First-principles data

Formula; Symmetry; System; Functional; Remark; Volume [Å3/atom]; experiment
NiBaSTe; Pmm2; at 1 GPa; PET-OMat-S (machine-learned potential); -; 25.7; -
ordered Hf0.25Zr0.75S2; P-43m; -; DFT-PBEsol; -; 19.9; -
Ni3Cr; R-3m; -2.4% biaxial strain in the (0001) plane; DFT-PBE; -; 10.6; -
Ni5V3C2; P4/mbm; -; DFT-PBE; -; 10.3; -
HgZnSSe; R3m; -; Stillinger-Weber (force field); -; 24.0; -
InMo3Te3; P63/m; -1.5% biaxial strain in the (0001) plane; DFT-r2SCAN; -; 25.6; -
CoMn; R-3m; -2% uniaxial strain along [11-20]; DFT-PBE; -; 10.4; -
Fe2CoNi; P4/mmm; +0.5% uniaxial strain along [001]; EAM (force field); doubtful: it relaxed to a cell whose proportions differ from the given one's by over 8%; 11.5; -
CuAgN; P63/mmc; -; DFT-r2SCAN; -; 12.8; -
TaYO4; P-4m2; at 8 GPa; DFT-PBE; -; 11.1; TaYO4 (P2/c) at ambient pressure: volume = 12.22 Å³/atom (diffraction)
Ti; Im-3m; -; DFT-PBE; -; 17.3; volume = 17.68 Å³/atom (298 K, diffraction)
SnSi5Ge6; Pm; +0.8% uniaxial strain along [100]; DFT-r2SCAN; -; 22.5; -